Simulation summary

| crystal | space group | system | theory | result | measured |
|---|---|---|---|---|---|
| stishovite (silica) | P42/mnm, #136 | -2.4% uniaxial deformation along [110] | PET-OMAD-S (machine-learned potential) | average lattice thermal conductivity at room temperature 94.46 W/m·K; κ_L (⊥ c, 300 K) 80.45 W/m·K; phonon thermal conductivity along the c-axis at room temperature 122.5 W/m·K; isotopically pure lattice thermal conductivity κ_pure at room temperature, averaged over x, y and z 96.74 W/m·K | unstrained SiO2 (P42/mnm): thermal conductivity = 80 W/(m K) (single crystal, 295 K, time-domain thermoreflectance) |
| Ge2Si | I41/amd, #141 | biaxial ε_∥ = +1%, (001) plane | GGA-PBEsol | lowest zone-centre optic mode frequency (negative when imaginary) 81.33 cm-1; average lattice thermal conductivity at room temperature 48.46 W/m·K; κ_L (⊥ c, 300 K) 55.01 W/m·K; isotopically pure lattice thermal conductivity κ_pure at room temperature, averaged over x, y and z 58.04 W/m·K | - |
| ScAuSi (scandium gold silicide) | F-43m, #216 | - | GGA-PBEsol | hole effective mass (harmonic mean over directions) 0.358 m0 | - |
| ZnTe (zinc telluride) | F-43m, #216 | biaxial ε_∥ = -1%, (110) plane | GGA-PBEsol | B_0 55 GPa | unstrained ZnTe (F-43m): bulk modulus = 51 GPa |